Computed values

| Compound | Space group | Case | Method | Remark | Net moment [μB/atom] | measured |
|---|---|---|---|---|---|---|
| VSe$_{2}$ | P-3m1 | spins alternating (10-10) planes | HSE06+D3(BJ) | doubtful | 0.0 | - |
| HfFeSb | P6$_{3}$mc | - | AM05+SOC | - | 0.3 | - |
| TiMoS2Te2 | P-6m2 | +2.25% biaxial strain in the (0001) plane | HSE | - | 0.0 | - |
| Mn$_{3}$Si | Pm-3m | on the lattice of Mn3Ge | TM | - | 1.3 | - |
| NiPS$_{3}$ | C2/m | +3% uniaxial strain along [100], other dimensions held | rev-vdW-DF2 | - | 0.0 | - |
| GdNb$_{2}$Al$_{4}$ | I4/mmm | - | DFT-LDA | - | 1.0 | - |
| Zr$_{2}$MnFeIr$_{2}$Al$_{2}$ | P-4m2 | - | DFT-LDA | - | 0.1 | - |
| Ti$_{6}$Co$_{5}$Cu | Immm | - | GGA-PBEsol | - | 0.2 | - |
| Fe$_{7}$Sn | I4/mmm | - | TPSS | - | 2.1 | - |
| MnGe | P2$_{1}$3 | spins parallel | rMGGAC | - | 1.2 | MnGe (cubic B20 (FeSi type), P213): saturation moment per atom 1 μB (ceramic, high-field magnetisation) |
| Mn$_{3}$Co$_{5}$Pd$_{2}$ | P3m1 | - | r²SCAN | - | 2.1 | - |
| Rb$_{2}$NaFeBr$_{6}$ | Fm-3m | - | r²SCAN | not the ground state | 0.5 | - |
| LaIrCoO$_{6}$ | P312 | - | BLYP | - | 0.3 | - |
| Sr$_{2}$CuFeO$_{3}$Se | P4/nmm | on the lattice of Ca2CuFeO3Se | r²SCAN | - | 0.6 | - |
| TiNi$_{7}$ | P-6m2 | - | GGA-PBEsol | - | 0.2 | - |
| CuCrO$_{2}$ | P6$_{3}$/mmc | spins parallel | HLE17 | - | 0.8 | - |